{"compound": "Nb3ZrO6", "space_group": "R-3", "system": "substitutional Hf on the Nb site, 1 in 12", "method": "DD-r²SCANH", "calculated maximum gap around the Fermi energy [eV]": 1.516, "calculated ε(lowest unoccupied) − ε(highest occupied) [eV]": 1.516, "total magnetization of the cell [Bohr magnetons]": 1, "largest atomic spin magnetic moment [Bohr magnetons]": 0.141}
{"compound": "(001)-oriented NiPd4 surface", "space_group": "I4/mmm", "system": "9.3 Å film", "method": "vdW-DF-cx", "surface energy γ [J/m2]": 2.08}
{"compound": "(11-20)-oriented K3Cl2I surface", "space_group": "P-3m1", "system": "11.4 Å film", "method": "DFT (LDA)", "valence band maximum below the vacuum level [eV]": 5.39}
{"compound": "ordered PtS0.75Se1.25", "space_group": "Cm", "system": "ultrathin sheet, 2 layers", "method": "optB88-vdW", "remark": "doubtful", "valence band maximum below the vacuum level [eV]": 5.03}
{"compound": "SnSr3Ge2F18", "space_group": "R32", "method": "GAM", "volume per atom [A^3/atom]": 16.4}
{"compound": "(110)-oriented Ti3Se surface", "space_group": "I-4", "system": "14.2 Å film", "method": "DFT (LDA)", "DOS within ~0.2 eV of E_F [states/eV per atom]": 1.089}
{"compound": "GeSi3C3Sn", "space_group": "Amm2", "method": "DFT (r2SCAN)", "DOS within ~0.4 eV of E_F [states/eV per atom]": 0.079}
{"compound": "PdSi2P3", "space_group": "Imm2", "system": "substitutional As on the P site (next to 2 Pd and 2 Si), 1 in 15", "method": "WC", "remark": "doubtful: it includes the strain energy of another functional's geometry", "substitution energy [eV]": 0.42}
{"compound": "WPt14Pd", "space_group": "P4/mmm", "system": "neutral Pt vacancy (site 1 of 5), 32-atom cell", "method": "r²SCAN+SOC", "DOS within ~0.4 eV of E_F [states/eV per atom]": 1.107}
{"compound": "Ir2HfSc", "space_group": "I4/mmm", "method": "PET-OMAD-S (machine-learned potential)", "remark": "without LO-TO splitting", "highest-frequency Γ mode without LO–TO splitting [1/cm]": 264}
{"compound": "BaB2SnO6", "space_group": "R-3", "system": "substitutional Pb on the Sn site, 1 in 4", "method": "DFT (r2SCAN)", "a-axis length [angstrom]": 5.063, "lattice parameter c [angstrom]": 17.76, "average of the 6 shortest interatomic distances from the doping site [angstrom]": 2.155, "relative change in volume per atom [%]": 1.611}
{"compound": "ScNi6Ge4", "space_group": "P-6m2", "system": "Sn substituting for Ge (9-fold site), 1 in 12", "method": "hybrid DFT (HSE06)", "remark": "doubtful: it includes the strain energy of another functional's geometry", "substitution energy [eV]": 1.03}
{"compound": "epsilon-InSe", "space_group": "P-6m2", "system": "substitutional Mo on the In site (site 2 of 2), 1 in 16", "method": "rVV10", "substitution energy [eV]": 2.60}
{"compound": "(010)-oriented Zn2Pb3S5 surface", "space_group": "C2/m", "system": "6.1 Å film", "method": "hybrid DFT (HSE06)", "valence band maximum below the vacuum level [eV]": 5.43}
{"compound": "Ta2LuYO8", "space_group": "C2", "system": "neutral O vacancy (site 4 of 4), 24-atom cell", "method": "DFT (r2SCAN)", "calculated maximum gap around the Fermi energy [eV]": 2.855, "calculated ε(lowest unoccupied) − ε(highest occupied) [eV]": 1.615}
{"compound": "CuLa2O4", "space_group": "Cmce", "method": "DFT (r2SCAN)", "a-axis length [angstrom]": 5.313, "b-axis length [angstrom]": 13.17, "lattice parameter c [angstrom]": 5.449, "experiment": "a = 5.352, b = 13.157, c = 5.4 Å (diffraction, on the paper's own axes)"}
{"compound": "CdZn7O8", "space_group": "P3m1", "system": "neutral O vacancy (site 1 of 8), 48-atom cell, from the pure elements", "method": "r²SCAN+D4", "E_form [eV]": 4.27}
{"compound": "CaHOF", "space_group": "Pmn21", "system": "(100) surface, 5.3 Å film", "method": "DFT (LDA)", "valence band maximum below the vacuum level [eV]": 5.40}
{"compound": "(10-10)-oriented CuCoRu surface", "space_group": "P-3m1", "system": "4.5 Å film", "method": "HSE12", "remark": "doubtful: the run may have ended in a false, metastable or unconverged electronic or spin state", "DOS within ~0.2 eV of E_F [states/eV per atom]": 0.368, "spin polarization near the Fermi level [%]": 3.66}
{"compound": "ordered Ga0.25Al0.75As", "space_group": "R3m", "system": "neutral Al vacancy (site 2 of 6), 48-atom cell, from the pure elements", "method": "PBEsol+D3", "remark": "doubtful: it includes the strain energy of another functional's geometry", "E_form [eV]": 3.99}
{"compound": "BaCuSn", "space_group": "P63/mmc", "method": "r²SCAN+SOC", "DOS within ~0.4 eV of E_F [states/eV per atom]": 0.674}
{"compound": "(0001)-oriented Al3Ir surface", "space_group": "P63/mmc", "system": "15.5 Å film", "method": "DFT-PBEsol", "E_vac − E_F [eV]": 3.73}
{"compound": "Bi2InSr", "space_group": "P4/mmm", "system": "neutral Bi vacancy, 32-atom cell, from the pure elements", "method": "DFT-PBEsol", "remark": "doubtful", "E_form [eV]": 0.89}
{"compound": "In6As5Sb", "space_group": "P-1", "system": "neutral In antisite on the As site (site 2 of 3), 24-atom cell", "method": "DFT-PBEsol", "DOS within ~0.4 eV of E_F [states/eV per atom]": 0.435}
{"compound": "CaNiSi2", "system": "(11-20) film, about 8 Å thick (on the ordered crystal's own axes), with Ba for the outermost Ca", "method": "DFT (r2SCAN)", "DOS within ~0.2 eV of E_F [states/eV per atom]": 0.435}
{"compound": "(001)-oriented RhCu2Se4 surface", "space_group": "P2/m", "system": "17.1 Å film", "method": "PBEsol+DMFT", "max. long-lived d moment (PM state) [Bohr magnetons]": 0.035, "largest instantaneous d-electron local moment [Bohr magnetons]": 1.189, "quasi-particle mass in units of the bare band mass": 1.014}
{"compound": "Mo4WNb", "space_group": "Cmm2", "method": "HSE12s+SOC", "DOS within ~0.2 eV of E_F [states/eV per atom]": 0.397}
{"compound": "(10-10)-oriented BiInAu surface", "space_group": "P63mc", "system": "7.8 Å film", "method": "hybrid DFT (HSE06)", "remark": "doubtful", "E_vac − E_F [eV]": 4.08}
{"compound": "(100)-oriented NiRhP surface", "space_group": "P4/nmm", "system": "5.2 Å film", "method": "DFT (LDA)", "electron affinity χ [eV]": 5.24}
{"compound": "Ag2CdAu7", "space_group": "C2/m", "method": "vdW-DF", "remark": "doubtful: it includes the strain energy of another functional's geometry", "excess enthalpy over a mechanical mixture of C2/m Au7Ag3 and C2/m Au7Cd3 [meV per atom]": -7.825}
{"compound": "VSiSb", "space_group": "P4/nmm", "method": "DFT (r2SCAN)", "a-axis length [angstrom]": 3.542, "lattice parameter c [angstrom]": 7.806}
{"compound": "Al3Ga3AsSb5", "space_group": "Pm", "system": "substitutional Sn on the Ga site (site 1 of 3), 1 in 6", "method": "DFT-PBEsol", "remark": "doubtful", "substitution energy [eV]": 0.78}